Calculated properties

Crystal & Space group & Theory & Bulk modulus B [GPa] & experiment \\
\hline
ε-FeSi & P213 & vdW-DF3-opt2 & 222 & bulk modulus 160 GPa (B20, powder, neutron diffraction) \\
rhombohedral Bi & R$\bar{3}$m, #166 & vdW-DF3-opt2, Reuss's bound, as under hydrostatic pressure & 33 & bulk modulus 31 GPa (polycrystal) \\
rock-salt SnTe & Fm-3m & PBEsol & 48 & bulk modulus 37.8 GPa (isotropic average of measured elastic constants) \\
rock-salt CaO & Fm$\bar{3}$m, #225 & r2SCANh & 119 & bulk modulus 110 GPa (rocksalt (B1), approximate value) \\
orthorhombic MnBaF$_{4}$ & Cmc2$_{1}$, #36 & BEEF-vdW & 50 & - \\
NaLiHSiB3O8 & P21/c & PBE+D3 & 62 & - \\
cubic ZrB$_{12}$ & Fm$\bar{3}$m, #225 & r2SCAN, Reuss's bound at 300 K & 229 & bulk modulus 234 GPa (from elastic constants measured at low temperature) \\
YAB (YAl3(BO3)4) & R32 & HSE06+D3, Reuss's bound, as under hydrostatic pressure & 204 & - \\
orthorhombic Fe$_{2}$SiO$_{4}$ & Pnma, #62 & r2SCAN+U & 138 & bulk modulus 134 GPa (fayalite, single crystal, pressure derivative assumed 4, static compression XRD) \\
orthorhombic ZnBaF$_{4}$ & Cmc2$_{1}$, #36 & BEEF-vdW, Reuss's bound, as under hydrostatic pressure & 50 & - \\
cyanospinel K$_{2}$HgC$_{4}$N$_{4}$ & - & AM05 & 14 & - \\
K2Ca(CO3)2 & R-3m & rev-vdW-DF2, Reuss's bound, as under hydrostatic pressure & 47 & bulk modulus 46.9 GPa (single crystal, 295 K, single-crystal and powder synchrotron XRD in a diamond anvil cell) \\